PET-OMat-S (machine-learned potential) predicts that Al₃PAsSb (space group P3m1, no. 156) has an E_form of -0.36 eV/atom.
LDA predicts that MgZn₂S₃ (space group Immm, no. 71) has a volume of 16.1 Å³/atom.
HISS predicts that 3R-copper(I) gallium oxide has a theoretical electronic band gap of 3.46 eV. When it is measured, the band gap is 2.55 eV (powder, optical absorption).
PET-OMat-S+D3(BJ) (machine-learned potential) predicts that Ga₂AlTe₃ (space group C2/m, no. 12) (+1.2% uniaxial strain along [010]) has a volume of 30.1 Å³/atom.
HISS predicts that YNi₂In₄ (space group I4/mmm, no. 139) has a DOS near EF (about ±0.2 eV) of 0.347 states/eV per atom.
PBEsol+D3(BJ) predicts that Zn2GeO4 (space group I-42m) has a volume of 12.9 Å³/atom. Experimentally, Zn2GeO4 (R-3) has a volume of 13.41 Å³/atom (diffraction).
r2SCAN predicts that CaZnGa2Al (space group I-4m2) has an E_form of -0.44 eV/atom.
PET-MAD-S 1.6 (machine-learned potential) predicts that Ba2MgAs2 (space group Cmc21) has a B0 of 37 GPa.
PBEsol predicts that Y₂Ir₃Cu (space group R3̄m, no. 166) has a DOS near EF (about ±0.2 eV) of 0.745 states/eV per atom, a Voigt–Reuss–Hill shear modulus of 73.59 GPa, an isotropic Young's modulus in the Voigt–Reuss–Hill (VRH) scheme of 195.2 GPa, an elastic modulus C11 of 311.4 GPa, an elastic modulus C12 of 149.2 GPa and an elastic modulus C13 of 119.5 GPa.
r²SCAN+rVV10 gives Hf₅TiFe₄Ni₂ (space group I4/mmm, no. 139) a volume of 14.8 Å³/atom.
PET-OMat-S (machine-learned potential) predicts that TiNi₄Ga (space group F4̄3m, no. 216) (remark: without LO-TO splitting) has an ω_max(Γ) of 419 cm^-1.
PBEsol predicts that CdZn₃SeTe₃ (space group R3m, no. 160) has a me* of 0.08 m_e.
SG4 predicts that NiB₄ (space group R3̄m, no. 166) (+2% biaxial strain in the (0001) plane, other dimensions held) has a DOS near EF (about ±0.2 eV) of 0.180 states/eV per atom, an E(ε) − E(0) of 9.240 meV atom⁻¹ and a mean biaxial stress (tension positive) of 10.08 GPa.
PBEsol gives Pd5Zn (space group Cmmm) a theoretical electronic band gap of 0.00 eV.
PBEsol predicts that indium orthovanadate (space group I4₁/a, no. 88) (remark: without LO-TO splitting) has an ω_max(Γ) of 814 cm^-1. Experimentally, InVO4 (Cmcm) has a highest zone-centre phonon of 918 cm⁻¹ (Raman).
r2SCAN gives RbLiHfF₆ (space group P312, no. 149) a me* of 0.63 m_e.
HSE06 predicts that Be₄CdTe₅ (space group I4̄m2, no. 119) (-1.6% uniaxial strain along [001]) has a theoretical smallest direct gap of 2.408 eV, an E(ε) − E(0) of 1.369 meV atom⁻¹ and an axial stress under uniaxial loading (tensile positive) of -1.098 GPa.
HSE06 predicts that Cu2NiSiO4 (space group P2/m) (-1.6% uniaxial strain along [001]) has a maximum spin magnetic moment on a single atom of 1.709 μ_B, an E(ε) − E(0) of 2.218 meV atom⁻¹ and an axial stress under uniaxial loading (tensile positive) of -4.306 GPa.
EV93 gives NbPt₂Cu (space group Pmmm, no. 47) (on the lattice of WPt2Cu) a DOS near EF (about ±0.2 eV) of 0.537 states/eV per atom and an average electron speed at the Fermi level of 5.640 10⁵ m/s.
SevenNet-0 (machine-learned potential) gives BaSrCdB₂O₆ (space group Cm, no. 8) a polycrystalline transverse sound velocity of 2.509 km/s and a Debye temperature from elastic wave velocities of 350.1 K.
HSE06 gives BaMgO2 (space group P3121) a theoretical electronic band gap of 4.76 eV.
BLYP gives HfCuZn (space group Immm, no. 71) (remark: doubtful: it includes the strain energy of another functional's geometry) an E_form of -0.13 eV/atom.
HSE06 predicts that HgPbSe2 (space group P-4m2) has a lattice parameter along the a axis of 4.570 Å, a length of lattice vector c of 6.625 Å, a density of 6.789 g cm⁻³, a mean distance to the closest neighbouring atom of 2.765 Å, a distance from selenium to the closest atom in its first coordination shell of 2.702 Å and a largest Se–ligand distance in the first coordination shell of 2.953 Å.
r²SCAN+rVV10 predicts that h-boron nitride (remark: doubtful: two programs disagree under rev-vdW-DF2) has an average lattice thermal conductivity at 300 K of 231.8 W m⁻¹ K⁻¹, a lattice contribution to the thermal conductivity normal to the c axis at 300 K of 344.0 W m⁻¹ K⁻¹, a c-axis phonon thermal conductivity κph at T = 300 K of 7.484 W m⁻¹ K⁻¹ and an average lattice thermal conductivity of the isotopically pure crystal at 300 K of 291.2 W m⁻¹ K⁻¹. Measurements on it find a thermal conductivity of 20 W/(m K) (hexagonal, ceramic, 293 K, hot-pressed), a thermal conductivity of 420 W/(m K) (in the basal plane, 295 K, time-domain thermoreflectance) and a thermal conductivity of 2.9 W/(m K) (hexagonal (α-BN), along c).